Computed values

Fe4CoNi2 (Fmm2); HSE06 hybrid DFT; calculated VBM–CBM gap: 0.00 eV
Ti5S2Se4Te4 (P3m1, No. 156); HSE06 hybrid DFT; calculated VBM–CBM gap: 0.00 eV
La4Ti3O12 (R-3, No. 148), -0.8% biaxial strain in the (0001) plane; DFT (PBEsol); calculated direct band gap: 3.025 eV [observed: unstrained La4Ti3O12 (R-3): band gap 3.95 eV (powder, diffuse reflectance onset)]
NbSe2 (P63/mmc, No. 194), -3% biaxial strain in the (0001) plane; r2SCAN+D3(BJ); density of states within about 0.4 eV of the Fermi energy: 0.565 states/eV per atom; strain energy: 23.14 meV atom⁻¹; avg. in-plane stress (+ = tension): -6.070 GPa
Ni2Cu (P-3m1, No. 164), +1.5% biaxial strain in the (0001) plane; DFT-LDA; mean atomic volume: 10.5 Å^3/atom
SnTa2S2Se4 (P3m1); rev-vdW-DF2; density of states within about 0.2 eV of the Fermi energy: 0.564 states/eV per atom
SrGa2 (P6/mmm, No. 191), +4.5% uniaxial strain along [1-100]; LAK; density of states within about 0.2 eV of the Fermi energy: 0.449 states/eV per atom; average electron speed at the Fermi level: 5.402 10⁵ m/s; tension-positive uniaxial stress: 4.410 GPa
Co4PtNi4 (I4/mmm, No. 139); DFT (PBEsol); formation enthalpy: -0.04 eV/atom